Within MACE-MPA-0 (machine-learned potential), RuNiCuAl3 (P3m1) is found to have a Voigt–Reuss–Hill shear modulus of 58.42 GPa, a Young's modulus (Voigt–Reuss–Hill average) of 156.7 GPa, a single-crystal elastic constant C11 of 278.9 GPa, a single-crystal elastic constant C12 of 121.8 GPa, a single-crystal elastic constant C13 of 91.93 GPa and a single-crystal elastic constant C33 of 307.6 GPa.
InGa2AlO6 (R3) was studied in SevenNet-0 (machine-learned potential), where its Voigt–Reuss–Hill shear modulus equals 72.79 GPa, its Young's modulus (Voigt–Reuss–Hill average) equals 192.7 GPa, its single-crystal elastic constant C11 equals 318.2 GPa, its single-crystal elastic constant C12 equals 155.2 GPa, its single-crystal elastic constant C13 equals 108.4 GPa and its single-crystal elastic constant C33 equals 275.1 GPa.
Within MACE-MPA-0 (machine-learned potential), Sc2AlN3 (I-4m2) (remark: doubtful: it relaxed to a cell whose proportions differ from the given one's by over 8%) is found to have a Voigt–Reuss–Hill shear modulus of 55.30 GPa, a Young's modulus (Voigt–Reuss–Hill average) of 148.4 GPa, a single-crystal elastic constant C11 of 288.7 GPa, a single-crystal elastic constant C12 of 121.6 GPa, a single-crystal elastic constant C13 of 141.1 GPa and a single-crystal elastic constant C33 of 143.1 GPa.
Within PBEsol, Sc2GeSiO7 (Cm) is found to have a Voigt–Reuss–Hill shear modulus of 58.59 GPa, a Young's modulus (Voigt–Reuss–Hill average) of 155.3 GPa, a νH of 0.325, an isotropic aggregate VP of 7.672 km s⁻¹ and an aggregate shear-wave velocity VS of 3.908 km s⁻¹.
Co3Ta2Si4 (P-3m1) was studied in MACE-MPA-0 (machine-learned potential), where its Voigt–Reuss–Hill shear modulus equals 61.53 GPa, its Young's modulus (Voigt–Reuss–Hill average) equals 165.7 GPa, its single-crystal elastic constant C11 equals 241.2 GPa, its single-crystal elastic constant C12 equals 134.9 GPa, its single-crystal elastic constant C13 equals 145.6 GPa and its single-crystal elastic constant C33 equals 301.0 GPa.
Within PBE, Zn2SSe (P-4m2) is found to have a Voigt–Reuss–Hill shear modulus of 30.07 GPa, a Young's modulus (Voigt–Reuss–Hill average) of 77.88 GPa, a single-crystal elastic constant C11 of 111.4 GPa, a single-crystal elastic constant C12 of 28.14 GPa and a single-crystal elastic constant C13 of 50.78 GPa.
Within MACE-MPA-0 (machine-learned potential), TaNbMo2P4 (Amm2) is found to have a Voigt–Reuss–Hill shear modulus of 128.5 GPa, a Young's modulus (Voigt–Reuss–Hill average) of 322.6 GPa, a νH of 0.255, an isotropic aggregate VP of 6.881 km s⁻¹, an aggregate shear-wave velocity VS of 3.944 km s⁻¹ and a Debye temperature from elastic constants of 531.1 K.
InAl3O6 (R-3) was studied in MACE-MPA-0+D3(BJ) (machine-learned potential), where its Voigt–Reuss–Hill shear modulus equals 95.32 GPa, its Young's modulus (Voigt–Reuss–Hill average) equals 242.2 GPa, its single-crystal elastic constant C11 equals 383.4 GPa, its single-crystal elastic constant C12 equals 118.5 GPa, its single-crystal elastic constant C13 equals 76.95 GPa and its single-crystal elastic constant C33 equals 293.7 GPa.
Within PET-OMAD-S (machine-learned potential), w-aluminum nitride (on the lattice of GaN) is found to have a Voigt–Reuss–Hill shear modulus of 112.6 GPa, a Young's modulus (Voigt–Reuss–Hill average) of 266.6 GPa, a single-crystal elastic constant C11 of 311.2 GPa, a single-crystal elastic constant C12 of 78.91 GPa, a single-crystal elastic constant C13 of 48.04 GPa and a single-crystal elastic constant C33 of 294.0 GPa. Experiment gives unstrained AlN (P63mc) a shear modulus of 137 GPa (ceramic, 298 K, hot-pressed), a Young's modulus of 308 GPa (298 K), a C12 of 148.5 GPa (single crystal, 300 K) and a C13 of 100 GPa. Experiment gives unstrained AlN (wurtzite, P63mc) a C11 of 419 GPa (ultrasonics) and a C33 of 387.6 GPa.
Within SevenNet-l3i5 (machine-learned potential), SnCdZn4O6 (Cm) is found to have a Voigt–Reuss–Hill shear modulus of 20.26 GPa, a Young's modulus (Voigt–Reuss–Hill average) of 56.84 GPa, a νH of 0.403, an isotropic aggregate VP of 4.639 km s⁻¹, an aggregate shear-wave velocity VS of 1.871 km s⁻¹ and a Debye temperature from elastic constants of 261.3 K.
InGaP2 (P3m1) was studied in PBEsol, where its Voigt–Reuss–Hill shear modulus equals 39.42 GPa, its Young's modulus (Voigt–Reuss–Hill average) equals 100.2 GPa, its single-crystal elastic constant C11 equals 127.2 GPa, its single-crystal elastic constant C12 equals 48.62 GPa and its single-crystal elastic constant C13 equals 37.05 GPa.
Within MACE-MPA-0 (machine-learned potential), Li2LaIn (Fm-3m) is found to have a Voigt–Reuss–Hill shear modulus of 36.70 GPa, a Young's modulus (Voigt–Reuss–Hill average) of 89.03 GPa, a single-crystal elastic constant C11 of 101.1 GPa, a single-crystal elastic constant C12 of 26.95 GPa, a single-crystal elastic constant C44 of 36.45 GPa and a νH of 0.213.